Calculated properties

BiCdO2F (P-1) was studied in r2SCAN meta-GGA, where its atomic volume equals 16.9 Å³/atom.

Sr2CuO2F2 (I4/mmm) was studied in HSE06 hybrid DFT, where its atomic volume equals 14.4 Å³/atom.

Within DFT (PBE), intermetallic NpPd2Al3 (P6/mmm) is found to have an atomic volume of 17.9 Å³/atom.

KTl2BiF6 (Fm-3m) was studied in r2SCAN meta-GGA, where its atomic volume equals 21.1 Å³/atom.

Sr2Pb2MgO7 (P-421m) (no spin) was studied in r2SCAN meta-GGA, where its atomic volume equals 17.4 Å³/atom.

the lanthanum nickel zirconium oxide La2NiZrO6 (P21/c) was studied in DFT (PBE), where its atomic volume equals 13.4 Å³/atom.

Within r2SCAN meta-GGA, intermetallic Y6NiAl2 (Fm-3m) is found to have an atomic volume of 27.6 Å³/atom.

LiBiO2 (P4/nmm) was studied in r2SCAN+D4, where its atomic volume equals 13.8 Å³/atom. Measurements on LiBiO2 (Ibam) find a volume of 14.51 Å³/atom (diffraction).